- Li4PdPt3H4 [P4/mmm]: DFT (PBEsol) 300 K nanowire resistivity for a square cross section 8 nm on a side 5.1 micro-ohm cm
- Ca1 Si1 Sr1 [P-62m]: r2SCAN meta-GGA ΔE_f -0.5 eV atom⁻¹
- Cs1 Nb1 O6 W1 [Imma]: HSE06 hybrid DFT calculated minimum vertical gap between the valence and conduction bands 4.41 eV, calculated E_g (with SOC) 4.03 eV, D_calc 6.02 g/cm³, energy relative to competing phases -20 meV per atom; vs measured: Cs1 Nb1 O6 W1 (alloy, Fd-3m): band gap 3.5 eV (diffuse reflectance)
- Cu3 S2 Te2 V1 [Cmm2]: HSE06 hybrid DFT calculated minimum vertical gap between the valence and conduction bands 1.59 eV
- AgC2O2 [C2/m]: HSE06, on the structure from r²SCAN optical dielectric constant ε_∞ calculated with HSE06 3.64
- Br2 H6 N2 Sn1 [Imm2]: r2SCAN meta-GGA high-frequency dielectric constant ε_∞ (r2SCAN) 4.04
- Ca3AlN [Pm-3m]: phonons alone in r²SCAN, at 300 K electron λ_mfp (300 K, r2SCAN) 6.2 nm
- Ca2 Cu2 Ga1 [Immm]: r²SCAN, for the best-conducting or the mean polarisation energy of the first plasmon for the polarisation of highest conductivity or averaged over polarisations 3.23 eV
- Bi2 Ru1 Zr6 [P-62m]: r2SCAN meta-GGA D_calc 8.71 g/cm³, energy relative to competing phases -5 meV per atom, E_coh 5.45 eV atom⁻¹, electronic DOS g(E_F) 0.90 per eV per atom
- Rb3Tl5 [C2/c]: r²SCAN+rVV10 net magnetic moment μ 0.0 μB/atom
- P4O7 [P1]: HSE06 hybrid DFT calculated band gap 5.8 eV
- Pd1 Pt2 S6 [P3m1]: r²SCAN+rVV10 ΔE_f -0.4 eV atom⁻¹
- Cr2 S3 [C2/m], transition: Néel: PBE force theorem, mean field Néel point from molecular-field theory with force-theorem exchange constants 315 K
- O5 Po2 Rb2 [Imm2]: HSE06 hybrid DFT calculated minimum vertical gap between the valence and conduction bands 0.96 eV
- Br1 Cl1 Th1 [P3m1]: r²SCAN+rVV10 D_calc 6.96 g/cm³, E_coh 4.94 eV atom⁻¹
- O3 S1 [P2₁/c]: r²SCAN, with a core hole mean O 1s BE (with core hole) 529.97 eV, site-to-site spread in O 1s binding energy (max − min) 1.39 eV
- B2 Be1 Ce3 Li3 [P-62m]: r2SCAN meta-GGA transport spin polarization (negative if minority spins dominate) 0.0 %
- B1 C1 Pa1 [Cmcm]: DFT (PBEsol) electron-phonon resistivity at 300 K 13 micro-ohm cm
- WO2 [Pbcn]: r2SCAN meta-GGA volume 11 Å3/atom; vs measured: WO2 (P21/c): volume 11.09 Å³/atom (diffraction)
- Hg2MoO4 [P2/c]: r2SCAN meta-GGA volume 19 Å3/atom
- Cl1 N1 O1 Sm2 [P3m1], temperature: 300: r2SCAN meta-GGA κ_L along the highest-κ direction at 300 K (r2SCAN, BTE) 9.29 W/(m·K), mean κ_lat at 300 K with no phonon–isotope scattering (r2SCAN phonon BTE) 7.17 W/(m·K), 4ph scattering rate Γ_4ph normalised by the total rate for heat-carrying modes at 300 K (BTE with r2SCAN force constants) 10 %, r2SCAN BTE mean free path Λ_50 at 50% thermal conductivity accumulation at 300 K 25.3 nm
- K1 Li1 S1 [P4/nmm]: HSE06 hybrid DFT calculated band gap 4.2 eV
- PbClF [P31m]: r²SCAN+rVV10 static k value 41
- Se1 Te1 W1 [Pnma]: r²SCAN, of the electrons alone, at long wavelengths refractive index 3.468, double refraction 1.517